Simulation summary

DFT (LDA) run on Al5BN4P2 (P3m1), Se substituting for P (3-fold site), 1 in 8 finished: density of states within about 0.4 eV of the Fermi energy = 0.121 states/eV per atom
DFT-PBEsol run on BaCdSnH₂ (P3m1), neutral Sn(Cd), 40-atom cell, from the pure elements finished: E_form = 0.6 eV
PBE+D3 run on InAlPSb (R3m), As(P), 1 in 7 finished: density of states within about 0.4 eV of the Fermi energy = 0.097 states/eV per atom
DFT-PBEsol run on FeCoB₂ (Pmn2₁), (100)-oriented surface, 9.0 Å film finished: E_vac − E_F = 5.1 eV
DFT-HSE06 run on K₆Si₂O₇ (P2₁/c), neutral Hᵢ, 30-atom cell finished: theoretical largest gap near E_F = 4.091 eV, theoretical occupied-unoccupied gap = 0.000 eV
PET-OMAD-S (machine-learned potential) run on KSi3P3 (Pnma) finished: VRH shear modulus G = 18.58 GPa, VRH-averaged elastic modulus E = 44.73 GPa, frequency of the highest optical mode at Γ in the computed cell = 502.6 cm^-1, Poisson's ratio (Voigt–Reuss–Hill average) = 0.203, longitudinal sound velocity v_l (polycrystalline) = 4.675 km s⁻¹, isotropic aggregate V_S = 2.853 km s⁻¹
HSE06@PBE run on GaAlO₃ (R3̄), (112̄0)-oriented surface, 9.8 Å film finished: E_vac − E_VBM = 8.4 eV
DFT (LDA) run on W₂MoGeSi₅ (Fmm2), (010)-oriented surface, 13.6 Å film finished: γ_surf = 2.7 J m-2
DFT-PBE run on LuScSi₂O₇ (C2), neutral Fᵢ, 33-atom cell finished: largest atomic shift in the host crystal = 0.621 angstrom
rev-vdW-DF2 run on TiNb2MoSi8 (C222), Ga substituting for Si (next to 1 Mo, 3 Nb, 9 Si and 1 Ti), 1 in 16 finished: density of states within about 0.4 eV of the Fermi energy = 0.370 states/eV per atom
PBEsol+D3(BJ) run on Na₂H₆SeSO₁₀ (P1), Hg(Na) (site 1 of 2), 1 in 4 finished: net spin magnetic moment per cell = 1 μ_B, maximum local spin moment = 0.525 μ_B
DFT-PBE run on WC-type niobium(III) nitride, (112̄0)-oriented surface, 4.4 Å film finished: nearest-neighbor distance averaged over all atoms = 2.112 angstrom, film thickness (nucleus to nucleus) = 2.775 angstrom, smallest interatomic separation = 2.066 angstrom
DFT-PBE run on β-Sn3N4 (P63/m), (0001) surface, 6.9 Å film finished: E_vac − E_VBM = 5.2 eV [experiment: Sn3N4 (Fd-3m): ionisation energy 5.9 eV (film)]
PET-OMat-S (machine-learned potential) run on Mn2CuSn (Ama2), (100) surface, 6.4 Å film finished: γ_surf = 1.0 J m-2
DFT-PBEsol run on TiCo2Al (P4/mmm), neutral Al vacancy, 32-atom cell finished: mean outward relaxation of the nearest neighbours around the defect = -0.013 angstrom, largest atomic shift in the host crystal = 0.118 angstrom
DFT-PBEsol run on RuO₂ (ruthenium oxide) (P4₂/mnm), (001)-oriented surface, 6.2 Å film finished: density of states within about 0.2 eV of the Fermi energy = 0.574 states/eV per atom